{"formula": "PtNiGa2", "sg": "P4/mmm", "xc": "AM05", "mean atomic volume [A^3/atom]": 13.2}
{"formula": "8H-ZnS", "sg": "P63mc", "xc": "PBEsol", "effective mass of electrons [m_0]": 0.17, "measured": "ZnS (hexagonal (C6v)): electron mass 0.28 m_e (single crystal)"}
{"formula": "Zr2CN", "sg": "Imma", "xc": "LDA", "remark": "doubtful: it includes the strain energy of another functional's geometry", "E_f [eV per atom]": -1.60}
{"formula": "CSi7", "sg": "Pmm2", "xc": "PBEsol", "θD from elastic constants [K]": 661.4}
{"formula": "BaSrMnWO6", "sg": "F-43m", "xc": "r2SCAN", "highest spin magnetic moment among all atomic sites [μB]": 4.449}
{"formula": "2H-CuGaO₂", "sg": "P6₃/mmc", "xc": "LDA", "lattice parameter a [angstrom]": 2.942, "c-axis length [angstrom]": 11.32, "density [g/cm3]": 6.467, "mean nearest-neighbour distance [angstrom]": 1.862, "measured": "CuGaO2 (R-3m): density 6.034 g/cm³ (X-ray)"}
{"formula": "WVSiN", "sg": "Pmm2", "xc": "LDA (VWN)", "remark": "doubtful", "electronic density of states near the Fermi level (within about 0.2 eV) [states/eV per atom]": 0.579, "⟨vF⟩ [10⁵ m/s]": 2.659}
{"formula": "EuSrNF", "sg": "R3m", "xc": "PBEsol", "net magnetization [μB per atom]": 1.74}
{"formula": "Ba2ZrTiO6", "sg": "P4/mmm", "case": "-0.75% biaxial strain in the (001) plane", "xc": "PBE", "effective mass of electrons [m_0]": 0.65}
{"formula": "zincblende GeC", "sg": "F4̄3m", "case": "uniaxially strained by +3.6% along [111]", "xc": "PET-OMAD-S (machine-learned potential)", "E_strained − E_unstrained [meV per atom]": 18.39, "axial stress under uniaxial loading (tensile positive) [GPa]": 13.44}
{"formula": "PrBi₂O₄Br", "sg": "P4/mmm", "xc": "r2SCAN", "net magnetization [μB per atom]": 0.24}
{"formula": "HfTaV₄N₆", "sg": "P3m1", "case": "-0.8% biaxial strain parallel to (101̄0)", "xc": "revPBE", "calculated E_gap [eV]": 0.00}
{"formula": "Si2GeO6", "sg": "C222", "case": "+3% biaxial strain in the (100) plane", "xc": "PBEsol", "remark": "doubtful", "shortest Ge nearest-neighbour distance [angstrom]": 1.760, "longest Ge–X distance (X = first-shell neighbor) [angstrom]": 1.760}
{"formula": "NbAs", "sg": "I4₁md", "xc": "r2SCAN", "remark": "without LO-TO splitting", "highest-frequency Γ mode without LO–TO splitting [cm-1]": 268, "measured": "highest zone-centre phonon 275 cm⁻¹ (body-centred tetragonal, non-centrosymmetric (C4v), single crystal, 300 K, Raman spectroscopy)"}
{"formula": "MgNiCr₄O₈", "sg": "F4̄3m", "xc": "PBEsol", "remark": "doubtful", "electronic density of states near the Fermi level (within about 0.4 eV) [states/eV per atom]": 0.599, "spin polarization ratio near the Fermi energy [%]": 16.45}
{"formula": "ZrVMo₂Si₄", "sg": "Pmm2", "xc": "PBEsol", "E_f [eV per atom]": -0.34}